Calculated properties

Within PET-OMat-S (machine-learned potential), Cs2LiNF6 (space group Fm-3m) (under 9 GPa) is found to have an atomic volume of 13.4 Å³/atom.
Within r2SCAN+SOC, wurtzite zinc polonide ((0001)-plane biaxial strain: +1%) is found to have an atomic volume of 32.6 Å³/atom. Measurements on unstrained ZnPo (F-43m) find a volume of 31.39 Å³/atom (diffraction).
Within r2SCAN+rVV10, ZrSiC2 (space group R3m) is found to have an atomic volume of 14.0 Å³/atom.
Ba2SnOS3 (space group Immm) was studied in SevenNet-0+D3(BJ) (machine-learned potential), where its atomic volume equals 24.2 Å³/atom.
Within DFT-PBEsol, V2Ti2O7 (space group C2/m) is found to have an atomic volume of 11.9 Å³/atom.
the Sc-Pt-Ag compound ScPtAg2 (space group P4/mmm) was studied in DFT-PBEsol, where its atomic volume equals 16.9 Å³/atom.
La5Y3Sb8 (space group R-3m) (+0.75% biaxial strain in the (0001) plane) was studied in DFT-PBEsol, where its atomic volume equals 31.9 Å³/atom.
Within DFT (r2SCAN), Nb3Ir2PdZnIn2 (space group Amm2) is found to have an atomic volume of 16.7 Å³/atom.
Within HSE06+D3, C51H33Cl3O4S4 (space group P1) (under 2 GPa) is found to have an atomic volume of 9.8 Å³/atom. Experimentally, C51H33Cl3O4S4 (P1) at ambient pressure has a volume of 11.00 Å³/atom (150 K, diffraction).
Cd3Pb3S2Se4 (space group P3m1) was studied in DFT-PBEsol, where its atomic volume equals 31.4 Å³/atom.
Within hybrid DFT (HSE06), hafnium zirconium nitride (HfZr2N2) (space group Immm) is found to have an atomic volume of 14.3 Å³/atom.
Within PET-OMAD-S (machine-learned potential), the Ti-Nb-W-Al compound TiNbW2Al12 (space group Pmmm) is found to have an atomic volume of 15.2 Å³/atom.
the Fe-Co-Ni compound FeCo2Ni (space group I-4m2) ((001)-plane biaxial strain: +1.6%) was studied in DFT-PBEsol, where its atomic volume equals 10.7 Å³/atom.
Within DFT (r2SCAN), IrAgCu2Co4 (space group P3m1) is found to have an atomic volume of 13.3 Å³/atom.
Within DFT (r2SCAN), indium palladium telluride (InPd6Te) (space group P4/mmm) (+2% axial strain in the [110] direction) is found to have an atomic volume of 16.4 Å³/atom.
Within SevenNet-0 (machine-learned potential), tin selenide (Sn5Se4) (space group I4/m) is found to have an atomic volume of 29.8 Å³/atom.
barium cadmium copper phosphide (BaCdCu2P2) (space group P-3m1) was studied in SevenNet-0 (machine-learned potential), where its atomic volume equals 19.9 Å³/atom.
the Eu-Mg compound EuMg5 (space group P6/mmm) was studied in MACE-MPA-0 (machine-learned potential), where its atomic volume equals 27.1 Å³/atom. In experiments on EuMg5 (P63/mmc), the volume is 28.07 Å³/atom (diffraction).
Within r2SCAN+rVV10, HgSiS (space group P3m1) is found to have an atomic volume of 23.2 Å³/atom.
KTlCdSnTe4 (space group I222) was studied in DFT (r2SCAN), where its atomic volume equals 34.4 Å³/atom.
In4Al3P5As2 (space group R3m) (under 4 GPa) was studied in CHGNet 0.3.0 (machine-learned potential), where its atomic volume equals 23.0 Å³/atom.
the Ta-Rh compound Ta3Rh5 (space group Cmmm) ((010)-plane biaxial strain: -1.2%) was studied in PET-OMat-S (machine-learned potential), where its atomic volume equals 15.3 Å³/atom.
Within rVV10, C4H9NO4Se (space group Pc) ((001)-plane biaxial strain: +1.6%) is found to have an atomic volume of 10.0 Å³/atom.
C4H16Cl4FeN2 (space group P21/c) (under 1 GPa) was studied in r2SCAN+D3(BJ), where its atomic volume equals 10.3 Å³/atom. In the lab, C4H16Cl4FeN2 (P21/c) at ambient pressure shows a volume of 11.92 Å³/atom (173 K, diffraction).
CrCu2ZnN (space group P4/mmm) (-1.5% biaxial strain in the (001) plane) was studied in DFT-PBEsol, where its atomic volume equals 11.0 Å³/atom.
HfGe3O8 (space group P-1) (ordered P-1 structure with 41% unlike-atom pairs) was studied in DFT (r2SCAN), where its atomic volume equals 9.9 Å³/atom.
LiZn2AlSe4 (space group I-4) was studied in SevenNet-l3i5 (machine-learned potential), where its atomic volume equals 23.4 Å³/atom.
C11H7N (space group P21) (at 6 GPa) was studied in r2SCAN+D3(BJ), where its atomic volume equals 7.8 Å³/atom. Measurements on C11H7N (P21) at ambient pressure find a volume of 10.20 Å³/atom (100 K, diffraction).
Within MACE-MPA-0 (machine-learned potential), MgGaSiN3 (space group Cc) is found to have an atomic volume of 11.1 Å³/atom.
CBr3F (space group Pnma) (at 4.5 GPa) was studied in HSE06+D3(BJ), where its atomic volume equals 20.6 Å³/atom.
the V-Mo-Pb compound V2MoPb (space group Ama2) was studied in DFT (r2SCAN), where its atomic volume equals 16.1 Å³/atom.
Within BEEF-vdW, NiSi2P3 (space group Cm) (ordered variant in Cm) is found to have an atomic volume of 17.6 Å³/atom.